* GeSi7 in P-4m2, #115: GFN1-xTB (tight binding) G_H 44.73 GPa, VRH Young's modulus 113.8 GPa, C11 150.4 GPa, C12 38.24 GPa, C13 61.50 GPa
* AlGa2GdO6 in R3, #146: DFT-PBEsol ΔH_f -2.61 eV/atom
* CuS in Pmmn: r2SCAN+D3(BJ) mass per unit volume 5.080 g/cm3, mean nearest-neighbour distance 2.252 angstrom, lattice parameter along the a axis 2.705 angstrom, b 3.846 angstrom, c-axis lattice parameter 6.009 angstrom, average of the 4 shortest interatomic distances from the S site 2.405 angstrom; vs observed: CuS (covellite, P63/mmc): density = 4.68 g/cm³ (specific gravity)
* ZnCdSSe in P3m1, #156, ε = +3.6% along [0001], all other strain components zero: DFT-PBEsol lowest zone-centre optic mode frequency (negative when imaginary) 50.59 1/cm
* GePH6F, 2D form: DFT (LDA) (remark: doubtful) E_vac − E_CBM 3.13 eV
* InSc3Y2N6 in Cm, #8: DFT-PBE lattice parameter along the a axis 14.45 angstrom, b 3.315 angstrom, c-axis lattice parameter 6.626 angstrom, mass per unit volume 5.497 g/cm3, mean nearest-neighbour distance 2.289 angstrom, lattice parameter β (conventional cell) 103.2 °
* 2H-WSe2 in P63/mmc, at 6 GPa: DFT (LDA) V/N 17.9 Å³ per atom; vs observed: WSe2 (P63/mmc) at ambient pressure: volume = 20.15 Å³/atom (diffraction)
* 9R Cu: DFT-PBEsol mass per unit volume 9.294 g/cm3, mean nearest-neighbour distance 2.518 angstrom, lattice parameter along the a axis 2.525 angstrom, c-axis lattice parameter 18.50 angstrom, average of the 12 shortest interatomic distances from the Cu site 2.523 angstrom; vs observed: Cu (Fm-3m): density = 8.933 g/cm³ (polycrystal, drawn wire)
* SiO2 in Cc, #9, [100], [010] shear strain component = +1.2%: DFT-PBEsol electron effective mass 0.56 m₀; vs observed: SiO2 (amorphous): electron mass = 0.5 m_e (film, tunnelling effective mass, thermally grown thin oxide, Fowler-Nordheim tunnelling)
* Si2CGe in P3m1, #156, P = 12 GPa: DFT-PBE V/N 13.3 Å³ per atom
* Zr2TiHfO8 in P-1, #2, +3% (001) biaxial strain: DFT-r2SCAN lattice parameter along the a axis 4.945 angstrom, b 5.902 angstrom, c-axis lattice parameter 5.647 angstrom, mass per unit volume 5.907 g/cm3, mean nearest-neighbour distance 2.034 angstrom, minimum first-shell distance around O 1.960 angstrom
* Al4PAs2Sb in Pmm2, #25, +2.4% [100] uniaxial strain: DFT-PBEsol lowest zone-centre optic mode frequency (negative when imaginary) 66.95 1/cm
* Hg4PTe2Br in Pmm2, #25: DFT-PBEsol ΔH_f -0.18 eV/atom
* zinc-blende HgSe in F-43m, #216: Stillinger-Weber (force field) longitudinal wave velocity of the polycrystalline aggregate 3.050 km s⁻¹, polycrystalline transverse sound velocity 1.510 km s⁻¹, Debye temperature from elastic constants 165.9 K; vs observed: Debye temperature = 151 K
* Ni2CoSr2F10 in C2/m, #12: PBE+U net magnetic moment μ 0.00 μ_B/atom
* VWSe3Te, 2D form, at the lattice parameters of WMoSe3Te: DFT (LDA) net magnetic moment μ 0.00 μ_B/atom
* SnGe3Se3Te in Pm, -3% biaxial strain in the (001) plane: rev-vdW-DF2 lattice parameter along the a axis 4.507 angstrom, b 3.879 angstrom, c-axis lattice parameter 11.39 angstrom, mass per unit volume 5.846 g/cm3, mean nearest-neighbour distance 2.661 angstrom, minimum first-shell distance around Se 2.581 angstrom
* PdFe in R-3m, #166, (10-10)-plane biaxial strain: -3%, cell clamped out of plane: WC net magnetic moment μ 1.60 μ_B/atom; vs observed: unstrained Fe0.5Pd0.5 (alloy, Fm-3m): saturation moment per atom = 1.586 μB
* CoPtNi4Cu2 in P3m1, at 5 GPa: EAM (force field) V/N 11.2 Å³ per atom
* Ruddlesden–Popper Ru2Sr3O7 in I4/mmm, #139: DFT-PBE V/N 13.5 Å³ per atom; vs observed: volume = 12.96 Å³/atom (diffraction)
* Pb2Al2Ni7 in P-6m2, #187: MACE-MPA-0 (machine-learned potential) incompressibility 126 GPa
* Sn3Ge2SiN8 in Pm, #6, +1.5% [100] uniaxial strain: SevenNet-l3i5 (machine-learned potential) V/N 14.5 Å³ per atom
* tetragonal BaO2 in I4/mmm, #139: DFT-r2SCAN incompressibility 77 GPa; vs observed: bulk modulus = 105 GPa
* Sc2O3 in Ia-3, on the lattice of Lu2O3: DFT-PBE computed minimum direct band gap 3.719 eV; vs observed: unstrained Sc2O3 (bixbyite, Ia-3): band gap = 6.3 eV